According to PET-OMat-S+D3(BJ) (machine-learned potential), Ga3InTe2Se2 (R3m) has a volume of 28.3 Å3/atom.
At the AM05 level, PdSr2 (I4/mmm) shows a volume of 33.7 Å3/atom.
At the MS0 level, Zr2Si (I4/mcm) shows a volume of 19.4 Å3/atom. As measured, it has a volume of 19.29 Å³/atom (diffraction).
At the HSE06+D3(BJ) level, NbTa3Se8 (R-3m) shows a volume of 20.6 Å3/atom.
At the HSE06 level, Ni2LuB2C (I4/mmm) (+0.5% axial strain in the [001] direction) shows a volume of 10.4 Å3/atom.
According to PBEsol, PbSiGe2 (C2/m) has a volume of 25.9 Å3/atom.
According to HSE06+D3, Ca2AsPS6 (R3) ((0001) in-plane biaxial strain of -0.5%) has a volume of 24.9 Å3/atom.
According to PBEsol, BaMgAg2Au (Imm2) has a volume of 23.9 Å3/atom.
According to r2SCAN+rVV10, TaBiO4 (I41/a) has a volume of 13.2 Å3/atom. In the lab, TaBiO4 (Pnna) shows a volume of 13.72 Å³/atom (diffraction).
At the PET-MAD-S 1.6 (machine-learned potential) level, AlCdMgCa3 (I4/mmm) shows a volume of 28.0 Å3/atom.
According to PBEsol, InAu9Sb2 (P-3m1) has a volume of 18.6 Å3/atom.
According to HSE06, Al4InSbAs4 (R3m) ((11-20) in-plane biaxial strain of -0.5%) has a volume of 25.1 Å3/atom.
According to rigid-ion Morse (force field), θ-Al2O3 (at a pressure of 1.5 GPa) has a volume of 8.9 Å3/atom. Experimentally, Al2O3 (C2/m) at ambient pressure has a volume of 9.37 Å³/atom (diffraction).
According to PBEsol, SnGaMn (I4mm) ((001) in-plane biaxial strain of +0.5%) has a volume of 16.6 Å3/atom.
According to SevenNet-l3i5 (machine-learned potential), TaGaSrS5 (C2/c) has a volume of 23.9 Å3/atom.
According to OFR2, HfNb2N (P4/nmm) has a volume of 14.8 Å3/atom.